Computed values

Within PBE, ferroelectric lithium niobate (space group R3c) (+2.4% [0001] uniaxial strain) is found to have a mean transverse strain ε_trans of -0.563 %.
Within LDA, hexagonal SnGe (space group P6₃/mmc) is found to have a formation energy per atom of 0.16 eV/atom.
LiGaO2 (space group P41212) (on the lattice of LiAlO2) was studied in PBEsol, where its wavenumber of the lowest-lying optical phonon at the Brillouin zone centre (negative if imaginary) equals 69.24 cm-1, its average high-frequency dielectric constant equals 3.255, its direction-averaged n(0) equals 1.804 and its refractive index difference ne − no equals -0.033. Experiment gives unstrained LiGaO2 (Pna21) an electronic permittivity of 3.05 (along a) and a refractive index of 1.7433 (at 1064 nm, greatest principal value).
Within PBEsol, NaVO2 (space group C2/m) (+2.4% biaxial strain in the (100) plane) is found to have a lattice constant a of 5.012 Å, a unit-cell edge length b of 2.974 Å, a cell parameter along the c axis of 5.835 Å, a density of 4.272 g/cm³, a mean nearest-neighbour distance of 2.105 Å and a shortest Na–neighbor distance in the first coordination shell of 2.344 Å. In experiments on NaVO2 (C2/m), a = 5.222, b = 2.975, c = 5.649 Å (powder, 20 K, diffraction, on the paper's own axes).
Within revPBE, monoclinic CuZr (space group Cm) is found to have a cell volume per atom of 17.9 Å³/atom.
InGaO3 (space group R-3) was studied in MS2, where its calculated minimum direct band gap equals 1.810 eV. Experimentally, InGaO3 (β-Ga2O3 type, C2/m) has a band gap of 3.3 eV (approximate).
Within r2SCAN+rVV10, orthorhombic SrPbNd₄O₈ (space group Amm2) (ε_biax = +3% in the (010) plane) is found to have a maximum local spin moment of 2.915 μB.
Within optB86b-vdW, cubic NaSr₂OsS₆ (space group Fm3̄m) is found to have an average DOS within approximately ±0.2 eV of the Fermi level of 0.897 states/eV per atom.